Calculated properties

At the GGA-PBE level, C4 Co4 Sm1 (#137) shows a lattice constant a of 4.862 Å and a lattice constant c of 7.132 Å.

In experiments on In3 Ni2 (P-3m1), a = 4.39 Å (experimental value quoted from a crystallographic compilation). At the GGA-PBE level, In3 Ni2 (#164) shows a lattice constant a of 4.432 Å, a lattice constant c of 5.371 Å, a density of 8.391 g/cm³ and a mean distance to the nearest neighbour of 2.661 Å.

At the r²SCAN level, As1 P1 Zn3 (#67) (under 16 GPa) shows a lattice constant a of 7.578 Å, a lattice constant b of 7.888 Å, a lattice constant c of 5.469 Å, a density of 6.137 g/cm³, a mean distance to the nearest neighbour of 2.341 Å and a shortest distance from P to its first shell of neighbours of 2.316 Å.

At the GGA-PBE level, Al1 Ga3 N4 (#26) (-1.5% uniaxial strain parallel to [100]) shows a lattice constant a of 3.147 Å, a lattice constant b of 11.12 Å, a lattice constant c of 5.206 Å, a density of 5.328 g/cm³, a mean distance to the nearest neighbour of 1.929 Å and a shortest distance from N to its first shell of neighbours of 1.898 Å.

According to GGA-PBEsol, As1 Ga4 In1 Sb4 (#160) (biaxially strained by -2% in the (0001) plane) has a lattice constant a of 4.233 Å, a lattice constant c of 53.67 Å, a density of 5.717 g/cm³, a mean distance to the nearest neighbour of 2.602 Å, a shortest distance from As to its first shell of neighbours of 2.548 Å and a longest distance from As to its first shell of neighbours of 2.624 Å.

According to GGA-PBEsol, Ag5 Ni1 Sn2 (#6) (biaxially strained by +3.6% in the (100) plane) has a lattice constant a of 5.622 Å, a lattice constant b of 4.808 Å, a lattice constant c of 10.51 Å, a density of 9.773 g/cm³, a mean distance to the nearest neighbour of 2.763 Å and a shortest distance from Ni to its first shell of neighbours of 2.651 Å.

According to GGA-PBE, As2 Ga3 In1 Sb2 (#156) (biaxially strained by +2.4% in the (0001) plane) has a lattice constant a of 4.394 Å, a lattice constant c of 14.11 Å, a density of 5.049 g/cm³, a mean distance to the nearest neighbour of 2.626 Å, a shortest distance from Ga to its first shell of neighbours of 2.518 Å and a longest distance from Ga to its first shell of neighbours of 2.709 Å.

According to GGA-PBEsol, Bi1 K1 O6 Zr2 (#123) has a lattice constant a of 4.107 Å, a lattice constant c of 8.254 Å, a density of 6.279 g/cm³ and a mean distance to the nearest neighbour of 2.217 Å.

At the r²SCAN level, ScLuAl2O6 (P21/c) (at 3 GPa) shows a lattice constant a of 8.188 Å, a lattice constant b of 5.156 Å, a lattice constant c of 5.172 Å, a density of 5.635 g/cm³, a mean distance to the nearest neighbour of 1.839 Å and a shortest distance from Al to its first shell of neighbours of 1.728 Å.

At the GGA-PBEsol level, Ga1 N1 P1 Sb1 (#6) (+0.75% uniaxial strain parallel to [001]) shows a lattice constant a of 5.959 Å, a lattice constant b of 3.545 Å, a lattice constant c of 7.053 Å, a density of 5.283 g/cm³, a mean distance to the nearest neighbour of 2.123 Å and a shortest distance from N to its first shell of neighbours of 1.865 Å.

Measurements on ZrP2 (distorted PbCl2 type, orthorhombic, Pnma) find a = 6.493, b = 3.512, c = 8.743 Å (Pnma setting, powder XRD, on the paper's own axes). Measurements on unstrained ZrP2 (Pnma) find a density of 5.098 g/cm³ (X-ray). According to GGA-PBE, ZrP2 (zirconium diphosphide) (#62) (+3% uniaxial strain parallel to [010]) has a lattice constant a of 6.459 Å, a lattice constant b of 3.626 Å, a lattice constant c of 8.752 Å, a density of 4.964 g/cm³, a mean distance to the nearest neighbour of 2.615 Å and a shortest distance from Zr to its first shell of neighbours of 2.709 Å.

At the GGA-PBEsol level, Al2 Ga1 In1 N4 (#6) shows a lattice constant a of 5.253 Å, a lattice constant b of 3.219 Å, a lattice constant c of 5.616 Å, a density of 5.151 g/cm³, a mean distance to the nearest neighbour of 1.927 Å and a β of the conventional cell of 90.15 °.

At the PBE+D3(BJ) level, Mo2 S3 Se5 W2 (#6) (biaxially strained by +2.4% in the (001) plane) shows a lattice constant a of 5.723 Å, a lattice constant b of 3.309 Å, a lattice constant c of 12.46 Å, a density of 7.396 g/cm³, a mean distance to the nearest neighbour of 2.472 Å and a shortest distance from W to its first shell of neighbours of 2.413 Å.

At the GGA-PBEsol level, Li5Cl4Br (Immm) (+2.4% biaxial strain in the (010) plane) shows a lattice constant a of 3.715 Å, a lattice constant b of 5.067 Å, a lattice constant c of 18.60 Å, a density of 2.433 g/cm³, a mean distance to the nearest neighbour of 2.534 Å and a shortest distance from Br to its first shell of neighbours of 2.533 Å.

As measured, Li (Fm-3m) has a = 4.41 Å (fcc, 77 K) and a density of 0.5445 g/cm³ (ccp, 78 K). At the GGA-PBE level, fcc lithium shows a lattice constant a of 4.325 Å, a density of 0.570 g/cm³ and a mean distance to the nearest neighbour of 3.058 Å.

At the GGA-PBE level, Ag1 Au2 Ni1 (#216) (under 10 GPa) shows a lattice constant a of 6.252 Å, a density of 15.23 g/cm³, a mean distance to the nearest neighbour of 2.707 Å and a mean distance from the Au site to its 8 nearest neighbours of 2.707 Å.